Calculated properties

In₄Au₅AgSb₄ [P1̄, no. 2] by vdW-DF => electronic density of states near the Fermi level (within about 0.4 eV) 0.379 states/eV per atom
AgNi₃Al₄ [P4̄m2, no. 115], +1.6% strain along the [001] axis, no transverse cell relaxation by optB88-vdW => computed energy gap 0.00 eV
RbCsF₄ [I4₁/amd, no. 141] by GGA-PBEsol => enthalpy of formation -1.78 eV atom⁻¹
VPt7 [Fm-3m], at 4 GPa by optPBE-vdW (remark: doubtful) => magnetization M 0.17 Bohr magnetons per atom
Ga6TeSe2S3 [P3m1] by r2SCAN+D3(BJ) => harmonic mean of the directional hole effective masses 0.268 m₀
C₃₈H₄₀Cl₆N₆O₂S₂ [P1̄, no. 2], pressurized to 2 GPa by HSE06+D3(BJ) => computed direct gap E_g,dir 1.006 eV, harmonic mean of the directional hole effective masses 0.819 m₀
YMnPtP2 [I-4m2] by GGA-PBEsol => electronic density of states near the Fermi level (within about 0.2 eV) 0.505 states/eV per atom
Ti₅YHfSc [Amm2, no. 38] by r²SCAN => electronic density of states near the Fermi level (within about 0.2 eV) 0.868 states/eV per atom
NdNiO2 [P4/mmm] by HSEsol (remark: doubtful) => magnetization M 0.52 Bohr magnetons per atom
V7Ge [Pm-3] by HSE => electronic density of states near the Fermi level (within about 0.2 eV) 0.565 states/eV per atom, G_Hill 103.3 GPa, Young's modulus (Voigt–Reuss–Hill average) 265.5 GPa, single-crystal elastic constant C11 351.6 GPa, single-crystal elastic constant C12 134.2 GPa, single-crystal elastic constant C44 99.77 GPa
SnTa₄C₂S [P6̄m2, no. 187] by GGA-PBEsol => electronic density of states near the Fermi level (within about 0.2 eV) 0.377 states/eV per atom
Al₂GaP₃ [P3m1, no. 156], +1.6% strain along the [0001] axis, no transverse cell relaxation by MACE-MPA-0 (machine-learned potential) => strain energy per atom 2.749 meV/atom, uniaxial stress σ (positive in tension) 2.627 GPa
HfOs4Zn2Ge [P4/mmm] by r²SCAN => electronic density of states near the Fermi level (within about 0.2 eV) 0.784 states/eV per atom, G_Hill 107.3 GPa, Young's modulus (Voigt–Reuss–Hill average) 280.9 GPa, single-crystal elastic constant C11 407.9 GPa, single-crystal elastic constant C12 121.8 GPa, single-crystal elastic constant C13 200.7 GPa
Cd₆ZnBa [P4/mmm, no. 123], -1% isotropic strain within the (110) plane by MS-B86bl => electronic density of states near the Fermi level (within about 0.2 eV) 0.467 states/eV per atom
M'-lutetium orthotantalate, -1.5% isotropic strain within the (010) plane by r²SCAN => mean atomic volume 11.8 Å3/atom [observed: unstrained LuTaO4 (P2/c): volume = 11.92 Å³/atom (diffraction)]
Fe₅Cr₃ [Cmmm, no. 65], -1% isotropic strain within the (001) plane by r²SCAN (remark: doubtful) => electronic density of states near the Fermi level (within about 0.2 eV) 0.960 states/eV per atom, spin polarisation in the vicinity of the Fermi level -25.69 %, highest spin magnetic moment among all atomic sites 2.287 μ_B
Mg₃S₂Se [P4̄m2, no. 115] by HSE => computed energy gap 3.92 eV
CoIrLaO₆ [P312, no. 149], pressurized to 8 GPa by LDA+SOC => magnetization M 0.07 Bohr magnetons per atom
ZrPbLa₂O₆ [R3, no. 146] by HSE => computed direct gap E_g,dir 4.275 eV, median optical transition energy 8.861 eV
C10H8I2N2Pt [C2/c] by HSE03 => computed energy gap 2.28 eV
Al₂Pt₃Mg₃ [Immm, no. 71] by LDA (remark: doubtful: it includes the strain energy of another functional's geometry) => enthalpy of formation -0.78 eV atom⁻¹
Mn₈CrVTa₆ [I4/mmm, no. 139] by SCAN+rVV10 => computed energy gap 0.00 eV
cyclododecasulfur (elemental sulfur), +1.6% isotropic strain within the (010) plane by HSE12 => computed direct gap E_g,dir 3.737 eV
BiVO₃ [Pm3̄m, no. 221], at the lattice parameters of AlBiO₃ by LDA => electronic density of states near the Fermi level (within about 0.2 eV) 0.476 states/eV per atom, highest spin magnetic moment among all atomic sites 0.000 μ_B
BiAg₂LaO₂Se₂ [P4mm, no. 99] by GGA-PBEsol (remark: without LO-TO splitting) => maximum zone-center phonon frequency (no LO-TO splitting) 413 1/cm
ZrK₂Cl₄Br₂ [I4/m, no. 87] by DD-r2SCANH => computed energy gap 6.27 eV
CrPbF₆ [Fm3̄m, no. 225] by SCAN (remark: doubtful: it includes the strain energy of another functional's geometry) => enthalpy of formation -2.62 eV atom⁻¹
Sn₄HfS₄Se₆ [P3m1, no. 156], +2% isotropic strain within the (0001) plane by DD-RSH-CAM => onset energy of strong light absorption (abs. coeff. 10/μm) 2.456 eV, reflectance (589 nm) 29.61 %, n(589 nm) 3.377, k (589 nm) 0.176, n(193 nm) 2.482, k (193 nm) 2.263
AuH₄WNTe₄ [I4̄, no. 82] by HSE06+D3 => ρ 6.473 g cm⁻³, mean distance to the closest neighbouring atom 1.871 Å, lattice parameter a 8.858 Å, cell length c 5.945 Å, average distance from the Au site to its 6 nearest neighbors 2.807 Å
Cu₂FeMnTe₄ [P4̄2m, no. 111] by r²SCAN => electronic density of states near the Fermi level (within about 0.4 eV) 0.514 states/eV per atom, highest spin magnetic moment among all atomic sites 3.907 μ_B
Ni₂VSi [P2₁/m, no. 11], pressurized to 10 GPa by r²SCAN => computed energy gap 0.00 eV
C₁₀H₁₁NTe [P1̄, no. 2], pressurized to 2 GPa by r2SCAN+D4+SOC => harmonic mean of the directional hole effective masses 2.174 m₀